Computed values

CsHgBr3 (cesium mercury bromide) [P63/mmc] was studied in DFT-PBEsol, where its volume equals 34.5 A^3/atom. When CsHgBr3 (P32) is measured, the volume is 37.04 Å³/atom (296 K, diffraction).
A 2D slab of GaNbTe2Se2 was studied in DFT-PBE, where its DOS within ~0.2 eV of EF equals 0.481 states/eV per atom.
Within MACE-MPA-0 (machine-learned potential), RuRh intermetallic [P-6m2] is found to have a ΔE relative to the CuPt-type structure of -41.56 meV/atom.
Within DFT-PBEsol, SnGeSiN4 [Cm] (+1% biaxial strain in the (001) plane) is found to have a volume of 10.6 A^3/atom.
W3MoSe8 (tungsten molybdenum selenide) [P-6m2] (on the lattice of W3MoS8) was studied in DFT (LDA), where its hole effective mass (harmonic mean over directions) equals 0.806 m_e.
Within DFT-r2SCAN, a sheet of As2Te3 (+1.2% biaxial strain in its plane) is found to have a hole effective mass (harmonic mean over directions) of 0.291 m_e, a strain energy per atom of 1.640 meV/atom and a mean normal membrane stress (tension positive) of 0.542 N/m.
delafossite CuRhO2 (-1.6% uniaxial strain along [1-100]) was studied in optB88-vdW (remark: doubtful), where its effective mass of electrons equals 0.54 m_e.
Within DFT-PBE, Pb2HfZrO6 (lead hafnium zirconium oxide) [I4/m] is found to have a calculated direct gap Eg,dir of 2.298 eV.